DFT results

Task: estimate the ωB97M-V//ωB97X-D3(BJ) result for the unimolecular gas-phase decomposition of AlCl(SH) to AlCl + SH (remark: not checked against measurements).
Answer: dissociation energy at 0 K 1.84 eV

Task: estimate the PBE0-D3(BJ)//ωB97X-D3(BJ) result for the gas-phase ion-pair formation e⁻ + Rh(acac)3 → Rh(acac)2⁺ + acac⁻ + e⁻ (acac: acetylacetonato) (remark: not checked against measurements; a ground state's spin is unsure).
Answer: thermodynamic threshold (T = 0 K) 7.51 eV

Task: estimate the r²SCAN + spin-orbit coupling result for buckhornite (AuBiPb$_{2}$S$_{3}$Te$_{2}$) (r²SCAN meta-GGA geometry, axes labelled b, c, a from longest to shortest) (remark: without dispersion, so weakly bound layers or chains may lie too far apart).
Answer: product of bulk resistivity and electron mean free path for current along a, with constant mean free path 54.0 ×10⁻¹⁶ Ω m², resistivity–mean free path product for transport along b, constant-λ approximation 68.1 ×10⁻¹⁶ Ω m², (ρ₀λ)_c, constant mean free path 3430 ×10⁻¹⁶ Ω m² and resistivity × mean free path (constant MFP, based on direction-averaged conductivity) 89.6 ×10⁻¹⁶ Ω m²

Q: What does RPBE//r²SCAN+rVV10 give for the etch step (*Ge)2(*GeH)GeH + CF2(g) → (*Ge)2GeH-CF2-*GeH (CF2 inserting into the Ge-Ge dimer bond) on Ge(100)-(2×1):H with one H per dimer atom (cell area 1.28 nm²) (remark: r2SCAN+rVV10 missed its lab check on barriers)?
A: The E(TS) − E(adsorbed reactants) is 0.71 eV, the TS energy relative to isolated reactants is 0.83 eV, the backward activation energy E$_{a}$,b is 2.26 eV and the overall activation barrier ΔE‡ (largest uphill difference between any state and a subsequent one) is 0.83 eV.

Q: What does transition-state theory on r²SCAN+rVV10 (no better than guessing on published processes) give for the initial uptake of bis(ethylbenzene)molybdenum after the inhibitor aniline (100 Pa; a full layer wherever it stays) on bare molybdenum(110) versus amorphous SiO$_{2}$, OH coverage 4.1 nm⁻² (10 Pa precursor partial pressure) (remark: this method missed its lab check on sticking probabilities; first steps on ideal surfaces, not a film's selectivity; one patch of a glass that a learned potential made; the limits are for a further step that takes 1 s or no time; the slab has a lower form; this approach missed its lab check on selectivity; uptake on Mo(110) is rough; uptake on SiO2 is rough)?
A: The minimum log10 ratio of the uptake rate on Mo(110) to that on SiO$_{2}$ at 150 °C is -19.5, the minimum log10 ratio of the uptake rate on Mo(110) to that on SiO$_{2}$ at 250 °C is -15.8, the minimum log10 ratio of the uptake rate on Mo(110) to that on SiO$_{2}$ at 350 °C is -13.3, the upper bound on log10 of the uptake-rate ratio, Mo(110) to SiO$_{2}$, at 150 °C is -18.0, the upper bound on log10 of the uptake-rate ratio, Mo(110) to SiO$_{2}$, at 250 °C is -12.0 and the upper bound on log10 of the uptake-rate ratio, Mo(110) to SiO$_{2}$, at 350 °C is -7.9.

Task: estimate the RPBE//rev-vdW-DF2 result for CH2 adsorbed on Rh(211) (remark: the same calculation in rev-vdW-DF2 missed its lab check).
Answer: ΔE$_{f}$ [CH$_{4}$(g)/H$_{2}$(g) reference] 0.89 eV

Q: What does r2SCAN give for an O atom (bonded to 2 Ga and 1 Zn at 1.85 to 2.00 Å) in a-In–Ga–Zn–O with cation ratio In:Ga:Zn = 1:3:2 (quenched, defect-free, sample ID 7) (remark: such values missed their lab check; a learned potential made the glass)?
A: The ¹⁷O C_Q is 6.06 MHz and the asymmetry parameter of the nuclear quadrupole interaction is 0.48.

Q: What does transition-state theory on ωB97M-V//PBE0-D3(BJ) give for the gas-phase reaction P(OtBu)3 + NH3 → P(NH2)(OtBu)2 + tBuOH (remark: not checked against measurements; the barrier from the reactants' complex may be much higher)?
A: The log10 of the pseudo-first-order rate constant in s⁻¹ at 100 Pa of co-reactant and 200 °C is -15.5, the log10 of the pseudo-first-order rate constant in s⁻¹ at 100 Pa of co-reactant and 300 °C is -12.4 and the log10 of the pseudo-first-order rate constant in s⁻¹ at 100 Pa of co-reactant and 400 °C is -10.3.

Q: What does r2SCAN give for zinc in an interstitial position in zinc-blende GeSi [No. 216] (ordered alloy, charge state +2) (remark: such values missed their lab check; one k-point can split like atoms by about 0.3 eV; the frozen core may make Si's shifts 10 to 20% too large)?
A: The initial-state E$_{B}$(defective) − E$_{B}$(pristine) for Si 2p, averaged over 4 atoms 2.5 Å from the defect center is 0.84 eV and the initial-state E$_{B}$(defective) − E$_{B}$(pristine) for Si 2p, averaged over 5 atoms 4.6 Å from the defect center is 0.48 eV.

Q: What does ωB97M-V//ωB97X-D3(BJ) give for the gas-phase dissociation SnH2(NMe2)⁻ → SnH2⁻ + NMe2 (remark: not checked against measurements)?
A: The D(0 K) is 2.30 eV.

Task: estimate the r²SCAN+rVV10 result for a (001)-oriented SrMoO$_{3}$/P4mm-KNbO$_{3}$/SrMoO$_{3}$ heterostructure with MoO$_{2}$-terminated electrodes under short-circuit boundary conditions (KO-terminated film of 17 cation planes, cubic perovskite SrMoO$_{3}$ electrodes coherently strained to the film, sharp interfaces, monodomain) (remark: the same calculation in HSE06 missed its lab check; sensitive to the k-mesh; carriers spilled into the film in r2SCAN+rVV10, so barriers and fields reflect a pinned band edge, not the interface).
Answer: electron Schottky barrier height with polarization pointing away from the interface 0.03 eV, electron barrier height for polarization directed toward the interface -0.44 eV, p-type Schottky barrier with polarisation pointing away from the interface 1.94 eV and hole Schottky barrier height with polarization pointing toward the interface 2.42 eV

Task: estimate the r²SCAN+rVV10 result for an inhibitor layer of 1-hexene (bound by BuCHCH2 → C6H11* + ½ H2) on bare W(110) (1.48 nm² cell, 0.7 molecules per nm²).
Answer: work function (WF) 4.12 eV

Task: estimate the LAK on r²SCAN geometries result for a Zn atom (neighbours O at 1.96, 2.00 and 2.00 Å; H at 1.64 Å; nearest metal Zn at 2.89 Å; 1.64 Å from the defect) at an O vacancy holding two H (charge 0; as two H on metals; the missing O was bonded to 1 Ga and 3 Zn; nearest metals Zn at 1.7 Å, Zn at 1.9 Å, Zn at 1.9 Å, Ga at 2.4 Å and In at 3.5 Å) in a-In–Ga–Zn–O with cation ratio In:Ga:Zn = 1:2:1 (remark: such values missed their lab check; a learned potential made the glass; includes a lasting rearrangement of the glass).
Answer: zinc-67 quadrupolar coupling C_Q 17.3 MHz and asymmetry parameter of the nuclear quadrupole interaction 0.82

Task: estimate the r2SCAN result for a Ga atom (bonded to 5 O; 3.50 Å from the defect) at an O vacancy holding one H (charge +1; as H on metal; the missing O was bonded to 1 Ga and 3 Zn; nearest metals Ga at 1.8 Å, Zn at 1.9 Å, Zn at 2.9 Å, Zn at 3.1 Å and Ga at 3.3 Å) in amorphous InGaZnO4 (cooled at 3 K/ps) (remark: such values missed their lab check; a learned potential made the glass; includes a lasting rearrangement of the glass).
Answer: gallium-71 quadrupolar coupling C_Q -7.4 MHz and asymmetry parameter of the nuclear quadrupole interaction 0.62

Q: What does transition-state theory on r²SCAN+rVV10 give for bis(ethylcyclopentadienyl)ruthenium adsorbed on a full inhibitor layer of butanethiol (bound by BuSH + OH* → C4H9S* + H2O; 3.3 per nm²), less one molecule per cell, on amorphous HfO2 with 6.7 OH per nm² (1.19 nm² cell) (remark: not checked against measurements; one patch of a glass that a learned potential made; with estimated vibrations)?
A: The Arrhenius desorption activation energy of the intact molecule at 250 °C is 0.94 eV, the log10 A (s⁻¹), molecular desorption, 250 °C is 18.2, the log10 k$_{des}$ (k$_{des}$ in s⁻¹) for desorption of the intact molecule at 150 °C is 7.1, the log10 k$_{des}$ (k$_{des}$ in s⁻¹) for desorption of the intact molecule at 250 °C is 9.2 and the log10 k$_{des}$ (k$_{des}$ in s⁻¹) for desorption of the intact molecule at 350 °C is 10.6.

Q: What does r²SCAN+rVV10//rev-vdW-DF2 give for the H-transfer step from adsorbed CH$_{3}$C to the Ru(10-11) surface, CH$_{3}$C* → CH$_{2}$C* + H* (remark: the same calculation in rev-vdW-DF2 missed its lab check)?
A: The activation energy (E$_{a}$) relative to the adsorbed reactant state is 0.60 eV.

Task: estimate the RPBE//r²SCAN+rVV10 result for the reaction H2S(g) → S(surface) + H2(g) on initially bare Mo(100), after adsorbing 1.3 S per nm² (0.79 nm² cell) (remark: r2SCAN+rVV10 missed its lab check; a rebuilt layer, which a real surface needn't reach; r2SCAN+rVV10's magnetism here may be an artefact).
Answer: average reaction energy from zero to this coverage -2.90 eV

In experiments on NRe3 (P-6m2), a = 2.811, c = 7.154 Å.
Task: estimate the PBEsol result for NRe$_{3}$ [No. 187].
Answer: length of lattice vector a 2.8029 angstrom and cell parameter along the c axis 7.1084 angstrom

Task: estimate the HSE06 (partly with r²SCAN force constants) + T-matrix and Boltzmann transport result for a vacancy on O's site in beta-Ga2O3 [C2/m] (threefold (two octahedral Ga neighbors) O site, neutral, 1e20 defects/cm³, averaged over directions) (remark: the same calculation in r2SCAN missed its lab check; probably a little high, from the phonon mesh; a lower structure may have been missed; this charge state may not be the stable one).
Answer: reduction in lattice thermal conductivity at 300 K 17 % and defect contribution to the thermal resistivity at 300 K 12 m K/kW

Task: estimate the r²SCAN + spin-orbit coupling + Boltzmann transport with a constant mean free path result for InPt$_{2}$Zr [No. 225] (r²SCAN geometry) (remark: the same calculation in r2SCAN missed its lab check; the lattice has imaginary phonons at 295 K in one or more functionals).
Answer: n$_{H}$(295 K) from the magnitude of the mean Hall coefficient 82.1 ×10²² cm⁻³ and Hall mobility at 295 K normalized to a 1 nm mean free path 0.0739 cm²/(V s)

Q: What does HSE06 give for a Si vacancy near the SiO$_{2}$/Si$_{0.75}$Ge$_{0.25}$(001) interface (Si$_{0.75}$Ge$_{0.25}$ strained to Si) (8.9 Å into the Si0.75Ge0.25 from interface 2, at a site bonded to 1 Ge + 3 Si, Fermi level at the VBM of Si0.75Ge0.25, against Si) (remark: one site in one model; not converged with the cell's size; not checked against measurements)?
A: The formation energy of the +1 charge state is 3.87 eV.

Task: estimate the r²SCAN+rVV10 result for an F atom (bonded to Ta; F-Ta 1.84 Å) of intact adsorbed TaF5 on Si(100)-(2×1):H with H–Si–Si–H dimers (coverage = 0.85/nm2).
Answer: Δz above the uppermost heavy atom of the adsorbate-free surface 3.8 angstrom

Q: What does ωB97X-D3(BJ) give for the transition state of the gas-phase reaction RuCp2 + Si(OH)3(Si(OH)3) → Ru(Si(OH)3)Cp + Si(OH)3(cyclo[CHCHCHCHCH]) (singlet path, step 1 of 2; second reactant: a molecular model of an oxygen vacancy, which is an Si-Si bond; surface modeled: silica)?
A: The absolute frequency of the imaginary mode is 208 cm-1, the length of the extra ruthenium-silicon bond connecting the two reaction partners is 2.84 angstrom, the Ru-Si MBO (additional reactant–reactant bond) is 0.34 and the q$_{Hirshfeld}$ (first reactant fragment) is 0.24 e.

Task: estimate the scalar-relativistic PBE0 result for a single gas-phase pair of neutral Ne and Zn atoms (lowest state found, E(AB) − E(A) − E(B)) (remark: not checked against measurements).
Answer: potential energy of interaction with the atoms 0.15 Å apart 10103.5 eV, potential energy of interaction with the atoms 0.2 Å apart 5762.7 eV, potential energy of interaction with the atoms 0.25 Å apart 3659.5 eV, potential energy of interaction with the atoms 0.3 Å apart 2438.6 eV, potential energy of interaction with the atoms 0.35 Å apart 1639.1 eV and potential energy of interaction with the atoms 0.4 Å apart 1132.8 eV